First-principles data

Q: What does HSE06@PBE give for Al2AsGaSb2 (Imm2) (+1.5% biaxial strain in the (001) plane, other dimensions held)?
A: The theoretical minimum direct band gap is 1.073 eV.

Task: estimate the rSCAN result for a two-dimensional structure of gallium monosulfide (GaS).
Answer: theoretical minimum direct band gap 3.114 eV

Q: What does LAK give for KO6ScTi2 (Pmm2)?
A: The theoretical minimum direct band gap is 3.817 eV.

Task: estimate the HSE06@PBE result for Br2Cl2GaK (C2/m) (on the lattice of TlGaCl2Br2).
Answer: theoretical minimum direct band gap 2.755 eV

Task: estimate the HSE06@PBE result for ordered Mg0.25Cd0.5Zn0.25O (Pm).
Answer: theoretical minimum direct band gap 1.998 eV

Q: What does HSE06@PBE give for CdO6Sr2Te (C2/m)?
A: The theoretical minimum direct band gap is 3.377 eV.
Experimentally, CdO6Sr2Te (P21/c) has a band gap of 3.8 eV (powder, diffuse reflectance).

Q: What does GFN1-xTB (tight binding) give for 3C-carborundum (F-43m) (-1% biaxial strain in the (111) plane)?
A: The theoretical minimum direct band gap is 3.798 eV.
In the lab, unstrained SiC (3C, F-43m) shows a smallest direct gap of 6.0 eV (298 K).

Q: What does LAK give for a two-dimensional structure of diantimony trisulfide (Sb2S3)?
A: The theoretical minimum direct band gap is 1.837 eV.

Q: What does r2SCAN give for TiO2 (Fm-3m) (on the lattice of ZrO2)?
A: The theoretical minimum direct band gap is 1.795 eV.
Experimentally, unstrained TiO2 (anatase, I41/amd) has a smallest direct gap of 3.98 eV (experiment quoted from earlier work).

Task: estimate the r2SCAN result for alpha-germanium(II) telluride.
Answer: theoretical minimum direct band gap 0.462 eV

Q: What does SCAN give for cadmium dichloride (CdCl2) (R-3m)?
A: The theoretical minimum direct band gap is 4.196 eV.
Experimentally, CdCl2 (R-3m) has a band gap of 6.4 eV (single crystal, near-normal-incidence reflectance).

Q: What does HSE06@PBE give for Be2ZnCd3O6 (P1)?
A: The theoretical minimum direct band gap is 2.211 eV.

Task: estimate the GW (G₀W₀@PBE) result for magnesium telluride (MgTe) (P63/mmc) (at 4 GPa).
Answer: theoretical minimum direct band gap 1.693 eV
As measured, MgTe (F-43m) at ambient pressure has a band gap of 3.5 eV (quoted in the Experimental column of Table 1).

Q: What does HSE06@PBE give for wurtzite InP (P63mc) (at 1.5 GPa)?
A: The theoretical minimum direct band gap is 1.289 eV.
In experiments on InP (P63mc), the band gap is 1.42 eV (nanostructure, 300 K, photoluminescence).

Q: What does HSE06@PBE give for ordered Hf0.75Zr0.25SSe (P3m1) (+2.4% biaxial strain in the (0001) plane)?
A: The theoretical minimum direct band gap is 1.565 eV.

Task: estimate the HSE06 result for ordered Si0.5Sn0.5 (P3m1).
Answer: theoretical minimum direct band gap 1.002 eV

Q: What does vdW-DF-cx give for pyrite-type tin(IV) oxide (at 8 GPa)?
A: The theoretical minimum direct band gap is 1.012 eV.
Experiment gives SnO2 (P42/mnm) at ambient pressure a band gap of 3.6 eV (bulk).

Q: What does PBE+D3(BJ) give for NiPS3 (C2/m) (+0.5% uniaxial strain along [100])?
A: The theoretical minimum direct band gap is 0.714 eV.
Experimentally, unstrained NiPS3 (C2/m) has a band gap of 1.6 eV.

Task: estimate the rev-vdW-DF2 result for arsenic(V) fluoride (AsF5) (I4/m) (+1% biaxial strain in the (001) plane).
Answer: theoretical minimum direct band gap 3.509 eV

Q: What does r2SCAN give for Al3AsSb2 (P3m1) (-3% biaxial strain in the (11-20) plane)?
A: The theoretical minimum direct band gap is 0.626 eV.

Q: What does HSE06@PBE give for PbCdSeTe (R3m) (on the lattice of PbZnSeTe)?
A: The theoretical minimum direct band gap is 0.689 eV.

Q: What does LAK give for Cs2Ga2O3S (R-3m)?
A: The theoretical minimum direct band gap is 2.974 eV.

Q: What does PBE give for RbKSn2O3 (R-3m)?
A: The theoretical minimum direct band gap is 1.004 eV.

Q: What does GW (G₀W₀@PBE) give for cubic perovskite lead metastannate (started as Pm-3m)?
A: The theoretical minimum direct band gap is 3.312 eV.
In the lab, PbSnO3 (Fd-3m) shows a band gap of 2.8 eV (powder, UV-vis diffuse reflectance).

Q: What does PBEsol give for Pb2ZrTiO6 (P4mm)?
A: The theoretical minimum direct band gap is 2.805 eV.

Q: What does r2SCAN give for GeSiO4 (C2) (-3% uniaxial strain along [001])?
A: The theoretical minimum direct band gap is 4.948 eV.

Q: What does HSE06@PBE give for ordered Mg0.5Zn0.5O (P4/mmm)?
A: The theoretical minimum direct band gap is 4.221 eV.
Measurements on Mg0.5Zn0.5O (alloy, P63mc) find a band gap of 4.5 eV (film).

Task: estimate the HSE06 result for ordered In0.25Ga0.25Al0.5Sb (P-4m2).
Answer: theoretical minimum direct band gap 0.977 eV

Q: What does PBE0 give for tetragonal lead(II) titanate (P4mm) (+2% biaxial strain in the (001) plane)?
A: The theoretical minimum direct band gap is 3.863 eV.

Task: estimate the r2SCAN result for 4H diamond (carbon) (P63/mmc).
Answer: theoretical minimum direct band gap 5.539 eV
As measured, C (diamond, Fd-3m) has a smallest direct gap of 7.12 eV (single crystal, 133 K, reflectance).

Q: What does PBEsol give for ordered Hf0.25Zr0.25Ti0.5O2 (Imm2) (+1.6% biaxial strain in the (001) plane, other dimensions held)?
A: The theoretical minimum direct band gap is 2.545 eV.

Q: What does r2SCAN give for ordered ScGa0.5Al0.5O3 (P-6m2) (+2.4% uniaxial strain along [11-20])?
A: The theoretical minimum direct band gap is 4.005 eV.